DFT results

Task: estimate the PBE+D3(BJ) result for ZnPbF6 (P4/mmm).
Answer: mass density 4.350 g/cc, average nearest-neighbour interatomic distance 2.090 angstrom, unit cell dimension a 4.218 angstrom, lattice parameter c 8.296 angstrom and mean bond length between the Zn site and its 6 nearest neighbours 2.099 angstrom

Q: What does DFT (PBE) give for Na2CaNI (P4/mmm)?
A: The lowest zone-centre optic mode frequency (negative when imaginary) is 61.44 cm⁻¹.

Task: estimate the DFT (PBE) result for C5Si (P3m1) (+0.75% biaxial strain in the (0001) plane).
Answer: calculated band gap 1.32 eV

Experiment gives unstrained FeCo (Pm-3m) an ordered moment of 2.9 μB (for Fe).
Q: What does DFT (PBEsol) give for FeCo (Pm-3m) (fixed FePd cell)?
A: The average Fermi velocity is 4.360 10⁵ m/s and the maximum spin magnetic moment on a single atom is 2.957 μ_B.

In experiments on unstrained ZrO2 (Pca21), the volume is 11.28 Å³/atom (diffraction).
Q: What does PET-OMat-S (machine-learned potential) give for ZrO2 (Pca21) (-2.4% biaxial strain in the (100) plane)?
A: The volume per atom is 11.2 Å³ per atom.

Task: estimate the HSE06@PBE result for a 2D sheet of AlGa5Se6 (remark: doubtful).
Answer: conduction band minimum below the vacuum level 3.53 eV

Task: estimate the DFT-LDA result for ordered MoSe1.5Te0.5 (P3m1) (under biaxial strain of -1.2% in the (0001) plane).
Answer: me* 0.56 m_0

Task: estimate the r2SCAN+D3(BJ)-ATM result for InGa3Al2N6 (P-4m2) (under biaxial strain of -2.25% in the (110) plane).
Answer: lowest zone-centre optic mode frequency (negative when imaginary) 94.35 cm⁻¹

Task: estimate the r2SCAN+D3(BJ) result for W5S6Se4 (Cm) (-2.4% biaxial strain in the (001) plane).
Answer: directionally averaged hole effective mass (harmonic mean) 0.713 m_0, ΔE vs. the undeformed cell 10.38 meV/atom and average in-plane stress (σxx + σyy)/2 (tensile > 0) -3.838 GPa

Task: estimate the DFT (PBE) result for ordered Hg0.5Cd0.5Se0.5Te0.5 (Amm2).
Answer: volume per atom 28.9 Å³ per atom

Q: What does r2SCAN meta-GGA give for CaTlNiO4 (P212121)?
A: The maximum spin magnetic moment on a single atom is 1.890 μ_B.

Q: What does PBE+U give for Cs2CuMn3F12 (R-3m)?
A: The heat of formation is -2.78 eV per atom.

Task: estimate the DFT-LDA result for ilmenite CdSnO3 (R-3) (+1.5% uniaxial strain along [0001]).
Answer: ΔE vs. the undeformed cell 1.018 meV/atom and tension-positive uniaxial stress 1.955 GPa

Experimentally, Ir (Fm-3m) has a C44 of 256 GPa (fcc, 298 K).
Task: estimate the PW91 result for face-centered cubic Ir.
Answer: single-crystal elastic constant C44 247.4 GPa

Task: estimate the DFT (PBEsol) result for ordered Ge0.5Si2.5N4 (F-43m).
Answer: volume per atom 8.5 Å³ per atom

Q: What does DFT (PBE) give for ordered W0.125Mo0.875N (P-6m2) (under biaxial strain of +0.8% in the (0001) plane)?
A: The unit cell dimension a is 2.882 angstrom, the lattice parameter c is 22.73 angstrom, the mass density is 9.826 g/cc, the average nearest-neighbour interatomic distance is 2.167 angstrom, the shortest W nearest-neighbour distance is 2.144 angstrom and the maximum distance from W to its first-shell neighbors is 2.144 angstrom.